{"formula": "orthorhombic GdCrO3", "xc": "r²SCAN+U+rVV10", "mh* along the lightest direction [m_e]": 3.73, "maximum eigenvalue of the hole effective-mass tensor [m_e]": 4.16, "splitting between the spin-up and spin-down valence band maxima [eV]": 0.00, "separation ΔE between the top valence band and the next lower band at the hole band edge [eV]": 0.00}
{"formula": "barium lutetium oxide (Ba3Lu4O9)", "sg": "R3", "xc": "DD-RSH-CAM", "calculated Eg (DD-RSH-CAM) [eV]": 6.32, "measured": "band gap 5.64 eV (powder, diffuse reflectance)"}
{"formula": "TaPd6Cd intermetallic", "sg": "P4/mmm", "xc": "r2SCAN meta-GGA", "G-modulus [GPa]": 75, "Young's modulus (Y) [GPa]": 198}
{"formula": "Ca2Pt2Ga intermetallic", "sg": "C2/c", "xc": "DFT-LDA", "formation energy [eV atom⁻¹]": -1.00}
{"formula": "BaMgSn2 intermetallic", "sg": "Pnma", "xc": "r2SCAN meta-GGA", "net magnetic moment μ [μ_B/atom]": 0.00}
{"formula": "epsilon-Co", "sg": "P4_132", "case": "dilute Cu solute", "xc": "r2SCAN meta-GGA", "solution energy of Cu relative to its pure element [eV]": 0.38, "solution energy of Cu referenced to its chemical potential at saturation [eV]": 0.38, "Cu impurity relaxation volume Ω_rel [Å³]": 1.4, "enthalpy of solution at saturation relative to that from the pure element [eV]": 0.00}
{"formula": "Hg8Cd7PtO16", "sg": "C2/m", "xc": "r2SCAN meta-GGA", "net magnetic moment μ [μ_B/atom]": 0.00}
{"formula": "hafnium titanium nitride (Hf2TiN)", "sg": "P6_3/mmc", "case": "(10-10) surface plane", "xc": "r2SCAN meta-GGA", "remark": "on (10−10), O next to Ti, H to Hf and Ti", "dissociation barrier of adsorbed H2O (r2SCAN) [eV]": 0.20, "H2O dissociation TS energy (r2SCAN) [eV]": -0.912}
{"formula": "terbium titanium oxide (Tb2Ti2O7)", "sg": "Fd-3m", "xc": "r2SCAN meta-GGA", "volume per atom [A^3/atom]": 11.8}
{"formula": "GeSiS4", "sg": "I-4", "case": "Rh on the Ge site", "xc": "r²SCAN, against HSE06's band edges", "donor level below the CBM [eV]": 2.50, "EA − EV [eV]": 1.90, "min(ET − EV, EC − ET) for the deepest defect level [eV]": 1.67}
{"formula": "MnCo4Sn6 intermetallic", "sg": "Cm", "case": "(10-1) surface plane", "xc": "r2SCAN meta-GGA", "molecular NH3 adsorption energy (DFT, r2SCAN) [eV]": -0.99}
{"formula": "NaCa4Ti4NbSi5O25", "sg": "P1", "xc": "r²SCAN+U", "G-modulus [GPa]": 72, "Young's modulus (Y) [GPa]": 182}
{"formula": "yttrium tungsten oxide (Y5W2O12)", "sg": "C2/m", "xc": "r²SCAN+U", "remark": "the magnetic order is undecided", "net magnetic moment μ [μ_B/atom]": 0.05}
{"formula": "molybdenum cadmium arsenide (MoCd11As24)", "sg": "P2", "xc": "r²SCAN+rVV10", "formation energy [eV atom⁻¹]": -0.06}
{"formula": "Fe2Co3Ga intermetallic", "sg": "P-3m1", "case": "(01-11) surface plane", "xc": "r2SCAN meta-GGA", "vacuum work function [eV]": 4.11}
{"formula": "Y3InC", "sg": "Pm-3m", "xc": "r2SCAN meta-GGA", "surface energy of the most stable facet and termination in the C-rich limit [J/m2]": 0.89, "Φ (lowest-energy face, lowest-energy termination, C-rich limit) [eV]": 3.08}
{"formula": "ThNi2Zn9 intermetallic", "sg": "I4_1/amd", "case": "(210) surface plane", "xc": "RPBE", "remark": "on (210), with the saddle 0.31 eV below the gas", "dissociative adsorption barrier of gas-phase H2O (RPBE) [eV]": 0.00}
{"formula": "magnesium mercury zinc selenide (MgHgZn2Se4)", "sg": "I-42m", "case": "N interstitial defect", "xc": "r²SCAN+rVV10", "N binding energy (one added atom) [eV]": -3.01, "excess volume of the cell with one added N atom over the pristine cell [Å³]": 9.3, "change in total magnetic moment of the cell on adding one N atom [Bohr magnetons]": 1}
{"formula": "gallium aluminum nitride (GaAl2N3)", "sg": "Cm", "xc": "G0W0@r²SCAN (with r²SCAN's spin-orbit coupling added)", "calculated smallest direct gap from G0W0 with spin-orbit coupling [eV]": 5.23, "calculated Eg,dir − Eg (G0W0+SOC) [eV]": 0.00}
{"formula": "platinum tin rhenium sulfide (Pt7Sn8ReS8)", "sg": "P1", "xc": "r²SCANh", "net magnetic moment μ [μ_B/atom]": 0.00}
{"formula": "magnesium cadmium zinc sulfide (Mg2CdZn2S5)", "sg": "Cmc2_1", "xc": "HSE06 hybrid DFT", "calculated bandgap [eV]": 3.46}
{"formula": "Pb15SnO16", "sg": "Cm", "xc": "HSE06+D3", "net magnetic moment μ [μ_B/atom]": 0.00}
{"formula": "cerium iron germanide (CeFeGe3)", "sg": "I4mm", "case": "neutral Fe-site vacancy", "xc": "r2SCAN meta-GGA", "vacancy-induced Δμ_tot [Bohr magnetons]": 0.16}
{"formula": "bismuth iron oxide (Bi3FeO6)", "sg": "Cmc2_1", "xc": "r²SCAN+U", "density [g/cm3]": 8.38, "signed distance to the hull of all other phases (positive above) [meV atom⁻¹]": 70}